First-principles data

1. monoclinic ordered In0.4Ga0.4Al0.2As (0 1 0) [Cm], 4.1 Å thick film: HSE06@PBE computed smallest direct gap 2.422 eV
2. Al3PAs2 [I-4m2], (100) surface, 7.9 Å film: HSE computed smallest direct gap 2.358 eV
3. WZ indium monophosphide (10-10), 3.6 Å thick film: HSE06@PBE computed smallest direct gap 2.354 eV [expt.: InP (P63mc): band gap = 1.42 eV (nanostructure, 300 K, photoluminescence)]
4. rhombohedral Al2CS (11-20) [R3m], 5.2 Å thick film: HSE computed smallest direct gap 0.764 eV
5. monoclinic ordered In0.25Al0.75As [Cm]: GGA-PBEsol computed smallest direct gap 1.189 eV
6. InGaAlAs3 [P3m1]: PBE+D4 (remark: doubtful: the gap is so narrow that the bands may be crossed or inverted) computed smallest direct gap 0.089 eV
7. chalcopyrite ZnGeP2 [I-42d]: PBE0@PBE computed smallest direct gap 2.652 eV [expt.: smallest direct gap = 2.34 eV (300 K, reflectance spectra)]
8. rhombohedral ordered Hg0.5Zn0.5Se0.5Te0.5 (11-20) [R3m], 8.8 Å thick film: HSE computed smallest direct gap 1.764 eV
9. trigonal ordered Ga0.75Al0.25As [P3m1]: PBE0@PBE computed smallest direct gap 1.746 eV [expt.: Ga0.75Al0.25As (alloy, F-43m): band gap = 1.81 eV (film, 300 K, direct, reflectivity)]
10. indium mononitride, slab cut parallel to the (11-20) plane, with a thickness of about 7 Å: GGA-PBEsol computed smallest direct gap 0.625 eV
11. CdMgSSe [R3m]: HSE06@PBE computed smallest direct gap 2.489 eV
12. rock-salt silver monochloride (0 0 1) [Fm-3m], 16.8 Å thick film: HSE06@PBE computed smallest direct gap 3.778 eV [expt.: bulk AgCl (Fm-3m): smallest direct gap = 5.1 eV (roughly, at an unstated temperature, from the absorption edge)]
13. rhombohedral ordered CdSe0.5Te0.5 (11-20) [R3m], 6.7 Å thick film: HSE06@PBE computed smallest direct gap 2.147 eV
14. lithium gallium disulfide, slab cut parallel to the (11-20) plane, approximately 8 Å thick, indexed in the ordered unit cell, with Te on the outermost S sites: GGA-PBEsol computed smallest direct gap 1.670 eV
15. rock-salt NaCl (1 1 0) [Fm-3m], 21.8 Å thick film: HSEsol computed smallest direct gap 5.692 eV [expt.: bulk NaCl (rock-salt, Fm-3m): band gap = 8.5 eV (approximate)]
16. 2H-carborundum (10-10) [P6_3mc], slab thickness 13.3 Å, H-passivated: HSE06@PBE computed smallest direct gap 3.990 eV [expt.: bulk SiC (cubic, F-43m): smallest direct gap = 6.0 eV (300 K)]
17. hexagonal boron nitride [P-6m2], 2D slab, 3 monolayers: GGA-PBEsol computed smallest direct gap 4.456 eV [expt.: BN (hexagonal layered, P63/mmc): smallest direct gap = 6.36 eV (film, 300 K, photocurrent excitation spectroscopy)]
18. CuPt-ordered Ga0.5Al0.5As: r²SCAN computed smallest direct gap 1.323 eV
19. orthorhombic LiNa2N3O6 (0 1 0) [Imm2], 15.4 Å thick film: HSE06@PBE computed smallest direct gap 4.294 eV
20. rhombohedral ordered InSe0.5S0.5 [R3m], 2D slab, 1-layer: PBE0@PBE computed smallest direct gap 3.226 eV
21. monoclinic ordered Ge0.25Si0.75 (1 0 0) [C2/m], slab thickness 18.9 Å, H-passivated: HSE computed smallest direct gap 1.478 eV
22. Rb2PtI6 [Fm-3m], (111) surface, 12.9 Å film: r²SCAN computed smallest direct gap 0.909 eV [expt.: bulk Rb2PtI6 (Fm-3m): optical gap = 1.33 eV (powder)]
23. rutile SnO2 [P42/mnm]: HSEsol computed smallest direct gap 2.672 eV [expt.: band gap = 3.5 eV (approximate)]
24. monoclinic ordered WSe1.5Te0.5 [P2_1/m]: r2SCAN+rVV10 computed smallest direct gap 1.106 eV
25. monoclinic ordered WS0.5Se1.5 [P2/m]: HSE06@PBE computed smallest direct gap 1.605 eV
26. tetragonal ordered Hf0.5Ti0.5O2 (1 0 0) [I-4m2], 3.9 Å thick film: GGA-PBE computed smallest direct gap 3.926 eV
27. AgInTe2 [I-42d], (110) surface, 4.6 Å film: r²SCAN computed smallest direct gap 1.819 eV [expt.: bulk AgInTe2 (I-42d): smallest direct gap = 1.12 eV (300 K, absorption)]
28. trigonal ordered Mg0.5Zn0.5O [P3m1]: HSE06@PBE computed smallest direct gap 3.474 eV [expt.: Mg0.5Zn0.5O (alloy, P63mc): band gap = 4.5 eV (film)]
29. β-gallium mononitride (1 1 0), 9.7 Å thick film: PBE0@PBE computed smallest direct gap 3.317 eV [expt.: bulk GaN (zincblende, F-43m): band gap = 3.3 eV (0 K, direct)]
30. orthorhombic VNbO5 (1 0 0) [Pmn2_1], 5.6 Å thick film: LAK computed smallest direct gap 2.718 eV
31. monoclinic ordered SnS0.5Te0.5 (0 1 0) [Cm], 4.3 Å thick film: GGA-PBE computed smallest direct gap 1.354 eV
32. monoclinic ordered Zr0.5Ti0.5PCl [Pm], 2D slab, 3 monolayers: rVV10 computed smallest direct gap 0.968 eV